Computed values

r²SCAN predicts that CuBr2 (I-42d) has an electronic DOS in a window of about ±0.2 eV centered on the Fermi energy of 1.419 states/eV per atom.
HSE06 gives alpha-tellurium(IV) oxide (P4_12_12) (+2% uniaxial strain along [001]) a cell length a of 4.852 Å, a c-axis lattice parameter of 7.840 Å, a mass density of 5.743 g/cc, a ⟨d_NN⟩ of 1.869 Å, a minimum first-shell coordination distance d_min of O of 1.869 Å and a distance from oxygen to the furthest atom in its first coordination sphere of 2.110 Å. Experiment gives unstrained TeO2 (P41212) a = 4.812, c = 7.616 Å (diffraction) and a density of 5.75 g/cm³.
DD-r²SCANH gives trigonal ZnMg2O3 (P-3m1) a calculated direct gap E_g,dir of 6.460 eV.
PBEsol+SOC predicts that orthorhombic copper metagermanate has a magnetic moment per atom of 0.19 Bohr magnetons per atom.
HSE06 predicts that rhombohedral ZnBa3S4 (R-3c) has a volume of 29.2 Å3/atom.
PET-OMat-S (machine-learned potential) predicts that cubic Ag3Fe (Pm-3m) (remark: not the ground state) has a formation energy from the elements of 0.34 eV atom⁻¹.
HSE06 predicts that tetragonal boron antimonide (P4_2/mnm) has a volume of 18.9 Å3/atom.
PET-OMat-S (machine-learned potential) predicts that orthorhombic Mn4Sr2Si3Ge (Amm2) has a volume of 17.9 Å3/atom.
MACE-MPA-0 (machine-learned potential) predicts that Ti2N2O (P-3m1) has a formation energy from the elements of -1.77 eV atom⁻¹.
MACE-MPA-0 (machine-learned potential) predicts that In5AlP3Sb3 (Amm2) has a lowest q = 0 optical phonon frequency ν_opt (minus sign if imaginary) of 19.86 cm-1.
SevenNet-l3i5 (machine-learned potential) gives Hf2Mo3Fe (R-3m) a modulus of rigidity (Hill average) of 26.49 GPa, an isotropic Young's modulus in the Voigt–Reuss–Hill (VRH) scheme of 75.73 GPa, an elastic constant C11 of 238.7 GPa, an elastic constant C12 of 176.5 GPa, an elastic constant C13 of 150.5 GPa and an elastic constant C33 of 200.1 GPa.
HSE12s predicts that monoclinic C6H9N3S2 (P2_1) has a calculated band gap of 2.56 eV.
mBEEF gives tetragonal Sn2Al4IrCe (P4/mmm) a formation energy from the elements of -0.55 eV atom⁻¹.
r²SCAN gives Pb3S2Te (P-3m1) (P3m1 order with 17% unlike pairs) a formation energy from the elements of -0.60 eV atom⁻¹.
HSEsol gives cubic Cr7SrO12 (Im-3) a calculated band gap of 0.00 eV.
HSE06 gives cubic Rh7Au (Fm-3m) (-1.2% uniaxial strain along [110]) an electronic DOS in a window of about ±0.2 eV centered on the Fermi energy of 1.072 states/eV per atom, an energy relative to the unstrained structure of 2.071 meV/atom and a tension-positive uniaxial stress of -4.119 GPa.
SevenNet-0+D3(BJ) (machine-learned potential) predicts that cubic barium aluminum niobate (Fm-3m) has a B_0 of 157 GPa.
PET-OMat-S (machine-learned potential) predicts that monoclinic SnTl2SeTe (P2_1/m) (remark: without LO-TO splitting) has a highest Γ-point phonon frequency of 174 cm-1.
HSE06 predicts that tetragonal CdK2GeTe4 (I-42m) has a formation energy from the elements of -0.70 eV atom⁻¹.
r²SCAN predicts that hexagonal ScZrC4 (P6/mmm) has a mass density of 5.807 g/cc, a ⟨d_NN⟩ of 1.923 Å, a cell length a of 2.820 Å, a c-axis lattice parameter of 7.646 Å and an average distance from the C site to its 3 nearest neighbors of 1.628 Å.
HSE06 predicts that triclinic Ga2MgSSe3 (P1) (+1% uniaxial strain along [001]) has a mean transverse normal strain of -0.254 %.
r²SCAN predicts that tetragonal Cu2BaO2 (I4_1/amd) has a conduction-band effective mass of 0.37 m₀.
PET-OMat-S (machine-learned potential) predicts that tetragonal Fe2MnTi3 (P4/mmm) (remark: without LO-TO splitting) has a highest Γ-point phonon frequency of 357 cm-1.
sX-LDA predicts that orthorhombic HgZn3Se2Te2 (Amm2) has a calculated direct gap E_g,dir of 1.045 eV and a median of the energy distribution of optical transitions of 4.977 eV.
PBEsol gives PuO (R-3m) (+0.8% uniaxial strain along [1-100]) a magnetic moment per atom of 0.00 Bohr magnetons per atom.
rev-vdW-DF2 predicts that orthorhombic CoY (Cmcm) has an electronic DOS in a window of about ±0.2 eV centered on the Fermi energy of 1.020 states/eV per atom and a mean Fermi speed of 1.658 10⁵ m/s.
MACE-MPA-0 (machine-learned potential) predicts that tetragonal Fe3Ir4Co (I4/mmm) has a modulus of rigidity (Hill average) of 132.4 GPa, an isotropic Young's modulus in the Voigt–Reuss–Hill (VRH) scheme of 331.1 GPa, a highest Γ-point phonon frequency of the simulation cell of 252.7 cm-1, a Voigt-Reuss-Hill Poisson ratio ν_VRH of 0.250, an aggregate compressional wave velocity V_P of 5.041 km s⁻¹ and an aggregate shear-wave velocity V_S of 2.910 km s⁻¹.
PET-OMat-S (machine-learned potential) predicts that rhombohedral AgKCl3 (R-3c) (+1.6% biaxial strain in the (0001) plane) has a volume of 26.8 Å3/atom.
TM gives cubic AuFe4Mo (F-43m) (remark: doubtful) a calculated band gap of 0.00 eV.
HSE06+D3(BJ) gives C10H12N2O4 (P-1) a calculated direct gap E_g,dir of 5.330 eV and a direction-averaged hole mass m_h (harmonic mean) of 2.053 m₀.
LDA predicts that orthorhombic Fe3MnN4 (Fmm2) has an electronic DOS in a window of about ±0.4 eV centered on the Fermi energy of 0.825 states/eV per atom.
HSE06+D3(BJ) gives Ge5SSe5Te4 (P3m1) an electronic DOS in a window of about ±0.4 eV centered on the Fermi energy of 0.345 states/eV per atom.